Crystal & Symmetry & Case & Method & Result & measured \\
\hline
rock-salt AgCl & - & P = 2 GPa & DFT-LDA & electron effective mass m* 0.25 mₑ & AgCl (Fm-3m) at ambient pressure: electron mass 0.43 m_e (polaron) \\
ZnPb2Se2Te & I4/mmm, No. 139 & - & hybrid DFT (HSE06) & calculated bandgap 0.00 eV & - \\
hexagonal graphite (C) & - & - & HSE03 & calculated bandgap 0.00 eV & band gap 0.0 eV (graphite, 0 K) \\
Si2N2O & Cmc21 & at 6 GPa & PET-OMat-S (machine-learned potential) & V/N 11.5 Å3/atom & Si2N2O (Cmc21) at ambient pressure: volume 11.82 Å³/atom (diffraction) \\
HgAgS & Cmcm, No. 63 & - & WC & calculated bandgap 0.00 eV & - \\
Ru2GeTa & P4/mmm & - & DFT (PBEsol) & calculated density 13.02 g cm⁻³ & - \\
ZnSe & - & - & DFT (PBE) & E_f -0.71 eV atom⁻¹ & formation enthalpy -163 kJ/mol \\
BN & F-43m, No. 216 & (110) in-plane biaxial strain of -3% & DFT (PBEsol) & hole eff. mass (directional harmonic avg.) 0.522 mₑ; ΔE vs. the undeformed cell 36.58 meV/atom; average in-plane stress (tensile positive) -34.50 GPa & - \\
K2Se & Fm-3m, No. 225 & lattice parameters set to K2Te values & DFT (PBEsol) & mean nearest-neighbor separation 3.507 Å; avg. NN distance at the Se site (8 neighbors) 3.507 Å & - \\
zinc-blende BP & - & P = 10 GPa & PBE+D3 & hole eff. mass (directional harmonic avg.) 0.286 mₑ & - \\
PdTiGe & F-43m, No. 216 & P = 20 GPa & WC & calculated direct gap Eg,dir 1.645 eV & - \\
Al2MgO4 spinel & Fd-3m, No. 227 & P = 4.5 GPa & PET-OMAD-S (machine-learned potential) & V/N 9.3 Å3/atom & Al2MgO4 (Fd-3m) at ambient pressure: volume 9.42 Å³/atom (diffraction) \\
elpasolite InNaK2F6 & - & - & DFT-LDA & V/N 14.6 Å3/atom & - \\
Mg2Si & Fm-3m, No. 225 & - & GW (G₀W₀@PBE) & calculated bandgap 0.56 eV & band gap 0.77 eV (antifluorite, 0 K, indirect) \\
LiLu & Pm-3m, No. 221 & - & DFT (r2SCAN) & electrical resistivity at 300 K 21.4 μΩ-cm & - \\
rock-salt BaS & Fm-3m & at 0.5 GPa & HSE06@PBE & calculated bandgap 3.00 eV & BaS (Fm-3m) at ambient pressure: optical gap 3.88 eV (at an unstated temperature) \\
NiIrRu2 & P3m1, No. 156 & - & DFT (r2SCAN) & ab-plane ρ × λ 5.720 10⁻¹⁶ Ω m²; out-of-plane (c-axis) ρλ product 6.619 10⁻¹⁶ Ω m² & - \\
rock-salt ScN & Fm-3m, No. 225 & - & CHGNet 0.3.0 (machine-learned potential) & GH 66.87 GPa; isotropic Young's modulus in the Voigt–Reuss–Hill (VRH) scheme 177.5 GPa; elastic tensor component C11 240.6 GPa; elastic tensor component C12 136.7 GPa; elastic tensor component C44 79.16 GPa; Voigt-Reuss-Hill Poisson ratio ν_VRH 0.327 & - \\
ilmenite-type MgGeO3 & R-3, No. 148 & P = 8 GPa & DFT-LDA & calculated direct gap Eg,dir 4.703 eV & MgGeO3 (Pbca) at ambient pressure: optical gap 5.68 eV (polycrystal, 295 K, diffuse reflectance) \\
FeMg2H6 & Fm-3m, No. 225 & - & SevenNet-0 (machine-learned potential) & E_f -0.34 eV atom⁻¹ & formation enthalpy -232 kJ/mol (from the van 't Hoff equation) \\
TaWSi & Ima2, No. 46 & - & DFT (PBEsol) & electrical resistivity at 300 K 49.0 μΩ-cm & - \\
Ti2NbCN2 & I4mm & - & DFT (r2SCAN) & density of states within about 0.2 eV of the Fermi energy 0.316 states/eV per atom; direction-averaged Drude plasma frequency 6.716 eV; basal-plane Drude plasma energy ħω_p 7.816 eV; bare c-axis plasma frequency ωp,c 3.623 eV; orientation-averaged ρλ product 8.277 10⁻¹⁶ Ω m²; ab-plane ρ × λ 6.339 10⁻¹⁶ Ω m² & - \\
L10 CuNi & - & - & DFT (PBEsol) & E_f 0.05 eV atom⁻¹ & - \\
D022-Ga3Ti & I4/mmm, No. 139 & - & PET-OMAD-S (machine-learned potential) & elastic tensor component C44 66.95 GPa; Voigt-Reuss-Hill Poisson ratio ν_VRH 0.233; longitudinal sound velocity vl (polycrystalline) 5.279 km/s; isotropic aggregate VS 3.114 km/s; ΘD (elastic) 414.5 K & - \\